When zirconium monosulfide in P4/nmm (-3% equibiaxial strain in (110)) is calculated with DFT (PBEsol), the V/N is 16 Å^3/atom. As measured, unstrained ZrS (P4/nmm) has a volume of 19.88 Å³/atom (diffraction).

We ran DFT (PBEsol) on Ti3Ta2NbGe4 in Amm2 (-1% equibiaxial strain in (001)) and found that its density of electronic states g(E) within roughly 0.2 eV on either side of the Fermi level is 0.344 states/eV per atom, its energy relative to the unstrained structure is 3.495 meV/atom and its average in-plane stress (tensile positive) is -3.308 GPa.

We ran DFT (PBEsol) on Zn2In2GaGe in P1 (+1.6% equibiaxial strain in (001)) and found that its calculated energy gap is 0.0 eV.

We ran r2SCAN meta-GGA on NaZnSb in P4/nmm (+3% biaxial strain in the (001) plane, other dimensions held) and found that its density of electronic states g(E) within roughly 0.2 eV on either side of the Fermi level is 0.114 states/eV per atom, its energy relative to the unstrained structure is 11.50 meV/atom and its average in-plane stress (tensile positive) is 2.366 GPa.

When Ag2GeS3 in Cmc21 (-2.4% uniaxial strain along [010]) is calculated with HSE06 hybrid DFT, the V/N is 22 Å^3/atom. In the lab, unstrained Ag2GeS3 (Cmc21) shows a volume of 22.06 Å³/atom (diffraction).

We ran GW (G₀W₀@r2SCAN) on ScVB2O6 in R-3 and found that its calculated energy gap is 3.0 eV.

When ordered NiS0.5Se0.5 in P-4m2 is calculated with PBEsol+SOC, the calculated energy gap is 0.0 eV.

When silver gallium sulfide in P3m1 is calculated with HISS (remark: doubtful: the cells may differ in a second way, such as a distortion that only some of them made, so their differences needn't come from the stated change), the effective mass of electrons is 0.35 m_e.

When Mg2AgGaTe3Se in Cc is calculated with HSE06 hybrid DFT, the V/N is 31 Å^3/atom.

We ran DFT (PBEsol) on NiAgIr6 in P4/mmm (at the lattice parameters of PtAgIr6) and found that its single-crystal elastic constant C13 is 203.9 GPa, its single-crystal elastic constant C33 is 385.4 GPa, its single-crystal elastic constant C44 is 135.8 GPa, its largest atomic spin magnetic moment is 0.759 Bohr magnetons, its polycrystalline Poisson's ratio ν (Hill average) is 0.307 and its polycrystalline longitudinal elastic wave velocity v_l is 4.715 km/s.

We ran r2SCAN+rVV10 on Pb3GeSe4 in R-3m and found that its enthalpy of formation is -0.4 eV/atom.

When CH8N4O4S in P-1 is calculated with MACE-MPA-0+D3(BJ) (machine-learned potential), the enthalpy of formation is -0.8 eV/atom.

We ran vdW-DF-cx on Ti2ZnN in P63/mmc (+2% biaxial strain in the (0001) plane) and found that its density of electronic states g(E) within roughly 0.2 eV on either side of the Fermi level is 0.483 states/eV per atom.

When ZrPt2Ni in I4/mmm is calculated with BEEF-vdW, the V/N is 16 Å^3/atom.

We ran PET-OMat-S (machine-learned potential) on InCuGa2Te4 in I-42m and found that its V/N is 33 Å^3/atom.

We ran optB86b-vdW on B20 chromium monogermanide in P213 (FM configuration) and found that its density of electronic states g(E) within roughly 0.2 eV on either side of the Fermi level is 0.978 states/eV per atom, its near-E_F spin polarization is 35.21 % and its largest atomic spin magnetic moment is 0.891 Bohr magnetons.

We ran PET-MAD-S 1.6 (machine-learned potential) on KAlSiO4 in I-4 (-0.5% equibiaxial strain in (001)) and found that its energy relative to the unstrained structure is 0.260 meV/atom and its average in-plane stress (tensile positive) is -0.537 GPa.

When Mg2PbF6 in P-31m is calculated with DFT-LDA, the V/N is 13 Å^3/atom.

We ran DFT-LDA on CoPt2 in I4/mmm (+1% equibiaxial strain in (001)) and found that its density of electronic states g(E) within roughly 0.2 eV on either side of the Fermi level is 1.031 states/eV per atom, its Fermi-surface average of v_F is 4.033 10⁵ m/s, its near-E_F spin polarization is -38.14 % and its largest atomic spin magnetic moment is 1.901 Bohr magnetons.

When Pt5PbP in P4/mmm (-1.2% biaxial strain in the (110) plane) is calculated with HSE06 hybrid DFT, the V/N is 16 Å^3/atom.

We ran DFT-LDA on SrVF6 in Fm-3m (at the lattice parameters of SrMoF6) and found that its density of electronic states g(E) within roughly 0.2 eV on either side of the Fermi level is 1.001 states/eV per atom, its near-E_F spin polarization is 100 % and its largest atomic spin magnetic moment is 0.764 Bohr magnetons.

We ran HSE06 hybrid DFT on Ba2Mg6Si2Ge in Ima2 and found that its density of electronic states g(E) within roughly 0.4 eV on either side of the Fermi level is 0.305 states/eV per atom.

We ran HSE06 hybrid DFT on Ag4Sn in C2/m (+2.4% equibiaxial strain in (100)) and found that its calculated energy gap is 0.0 eV.

We ran DFT (PBEsol) on Ti3NbMn4 in C2/m and found that its B_0 is 210 GPa.

When NpPd2Si2 in I4/mmm is calculated with HSE06 hybrid DFT, the density of electronic states g(E) within roughly 0.4 eV on either side of the Fermi level is 0.548 states/eV per atom and the largest atomic spin magnetic moment is 3.316 Bohr magnetons.

We ran HSE06 hybrid DFT on Sc4Ni3In in R-3m (remark: without LO-TO splitting) and found that its highest phonon wavenumber at q = 0 (without LO–TO splitting) is 256 1/cm.

We ran HSE03 on CuInSb in I4mm and found that its density of electronic states g(E) within roughly 0.2 eV on either side of the Fermi level is 0.336 states/eV per atom.

When Mg7S2Se2Te3 in R3m is calculated with DFT (PBEsol), the effective mass of electrons is 0.21 m_e.

When CdHg3MgSe5 in Imm2 is calculated with PET-MAD-S 1.6 (machine-learned potential), the lowest ω_opt(Γ) (< 0 if imaginary) is 19.95 1/cm.

When PuPd in Pnma is calculated with PBEsol+SOC, the net spin moment is 2.5 μ_B/atom.

When ordered SnSe0.25S0.75 in Pm (-2.4% equibiaxial strain in (010)) is calculated with N12, the V/N is 24 Å^3/atom.

When VMoB in Cmcm is calculated with DFT (PBEsol), the density of electronic states g(E) within roughly 0.2 eV on either side of the Fermi level is 0.466 states/eV per atom.